Q: What does MACE-MPA-0 (machine-learned potential) give for Cs2Pt3Se4 (space group Fmmm)?
A: The volume is 31 Å³/atom.

Q: What does r²SCAN+rVV10 give for chromium(VI) fluoride (space group R-3) (remark: doubtful)?
A: The volume is 12 Å³/atom.

Task: estimate the DFT-HSE06 result for zircon-type lutetium vanadate (+2.4% equibiaxial strain in (001)).
Answer: volume 13 Å³/atom
When unstrained LuVO4 (I41/amd) is measured, the volume is 12.80 Å³/atom (298 K, diffraction).

Q: What does DFT (LDA) give for Sc2FeRuIn2 (space group Amm2)?
A: The volume is 17 Å³/atom.